Calculated properties

* NbW₂CN₂ (P-6m2, hexagonal), +2.4% uniaxial strain along [0001]: LDA unit cell dimension a 2.872 Å, lattice parameter c 8.674 Å, density ρ 13.41 g/cc, mean nearest-neighbour (NN) spacing 2.189 Å, distance from niobium to the closest atom in its first coordination shell 2.237 Å, maximum distance from Nb to its first-shell neighbors 2.237 Å
* YSc₂AlN₄ (Cccm, orthorhombic): PBEsol mh* (harmonic average over directions) 0.321 m_e, energy relative to the ordered I4/mmm structure 23.01 meV atom⁻¹
* AgIn₃ (P4/mmm, tetragonal): MACE-MPA-0 (machine-learned potential) (remark: without LO-TO splitting) maximum zone-center phonon frequency (no LO-TO splitting) 107 1/cm
* FeNbSe₄, nanosheet: vdW-DF WF 4.87 eV
* Pt₃Fe (P4/mmm, tetragonal), +1.6% uniaxial strain along [100]: PET-OMat-S (machine-learned potential) atomic volume 15.0 Å3/atom [measured: unstrained Pt3Fe (Pm-3m): volume 14.42 Å³/atom (diffraction)]
* Na₄Mn₄PAs₃ (P4mm, tetragonal): PBEsol largest local spin magnetic moment μ_spin 3.283 μ_B
* MgFeSe₂ (Cm, monoclinic): PET-OMat-S (machine-learned potential) atomic volume 25.1 Å3/atom
* TiCo (Pm-3m, cubic), at 8 GPa: PBEsol ⟨vF⟩ 3.364 10⁵ m/s
* ε-CoSi: PBE atomic volume 10.8 Å3/atom
* Ni₃Al₄ (C2/m, monoclinic), -0.5% uniaxial strain along [010]: MEAM (force field) (remark: doubtful: it relaxed to a cell whose proportions differ from the given one's by over 8%) atomic volume 13.9 Å3/atom
* Mg₂STe (P3m1, trigonal): PBEsol density ρ 3.147 g/cc, mean nearest-neighbour (NN) spacing 2.532 Å, unit cell dimension a 4.277 Å, lattice parameter c 6.937 Å, ⟨dNN⟩ (Mg site, 4-fold coordination) 2.623 Å
* HfSnSi₂O₈ (I-4m2, tetragonal), -2.4% biaxial strain in the (001) plane: MACE-MPA-0 (machine-learned potential) min. optical phonon freq. at Γ (imag. as negative) 112.4 1/cm
* Zr₂Ti₄NbN₇ (R-3m, rhombohedral), +0.5% biaxial strain in the (0001) plane: PET-OMAD-S (machine-learned potential) atomic volume 10.2 Å3/atom
* VSnSe4, sheet: WC (remark: doubtful) net spin moment 0.13 μ_B/atom
* Y₃InN₄ (I4/mmm, tetragonal): PET-OMAD-S (machine-learned potential) E_form -1.35 eV per atom
* Ge₃Si₃N₈ (C2, monoclinic): LDA effective mass of electrons 0.44 m_e
* CaWO₃ (Pm-3m, cubic): AM05 density of electronic states g(E) within roughly 0.2 eV on either side of the Fermi level 0.324 states/eV per atom
* B-Ta₂O₅ (C2/c, monoclinic), at 2 GPa: vdW-DF-cx computed band-gap energy 3.12 eV [measured: Ta2O5 (phase not stated) at ambient pressure: band gap 3.9 eV]
* RbCuAlN₂ (P-4m2, tetragonal): PET-OMat-S (machine-learned potential) E_form -0.17 eV per atom
* ZrGeO₄ (I-4m2, tetragonal): LDA atomic volume 12.2 Å3/atom [measured: ZrGeO4 (I41/a): volume 10.41 Å³/atom (diffraction)]
* GaAlPSb (R3m), on the lattice of GaAlAsSb: PBE density of electronic states g(E) within roughly 0.2 eV on either side of the Fermi level 0.049 states/eV per atom
* Ga3AlO6 (R3), -2.4% uniaxial strain along [1-100]: PBEsol atomic volume 9.3 Å3/atom
* B₂Al₃P₂As₃ (Imm2, orthorhombic): PBEsol E_form -0.14 eV per atom
* demicheleite-(I) (BiSI), -4.5% uniaxial strain along [100]: r²SCAN+D3(BJ) maximum distance from S to its first-shell neighbors 2.743 Å, average Poisson strain 1.367 %
* TiAl₃O₆ (R3, rhombohedral): MACE-MPA-0 (machine-learned potential) (remark: without LO-TO splitting) maximum zone-center phonon frequency (no LO-TO splitting) 688 1/cm
* PdNi₃Si₄ (Pm, monoclinic), -1% biaxial strain in the (100) plane: PET-OMat-S (machine-learned potential) atomic volume 12.7 Å3/atom
* Nb₄RuAlC₂ (P-3m1, trigonal): PET-OMAD-S (machine-learned potential) (remark: without LO-TO splitting) maximum zone-center phonon frequency (no LO-TO splitting) 664 1/cm
* Ba₂TiMoO₆ (P4/mmm, tetragonal): PBE density of electronic states g(E) within roughly 0.2 eV on either side of the Fermi level 0.280 states/eV per atom
* HfPdTe₄ (P-3m1, trigonal): rev-vdW-DF2 unit cell dimension a 3.993 Å, lattice parameter c 12.00 Å, density ρ 7.967 g/cc, mean nearest-neighbour (NN) spacing 2.793 Å
* ThAu₂Ge₂ (P4/nmm, tetragonal): PBEsol E_form -0.52 eV per atom
* CoTiSn (P6₃/mmc, hexagonal), +1.5% biaxial strain in the (10-10) plane: PET-OMAD-S (machine-learned potential) atomic volume 15.3 Å3/atom [measured: unstrained CoTiSn (F-43m): volume 17.97 Å³/atom (diffraction)]
* HfNb₂VC₄ (R3m, rhombohedral), -0.5% biaxial strain in the (0001) plane: rev-vdW-DF2 density of electronic states g(E) within roughly 0.2 eV on either side of the Fermi level 0.405 states/eV per atom, strain energy 0.919 meV atom⁻¹, half-trace of the in-plane stress tensor (compression negative) -2.895 GPa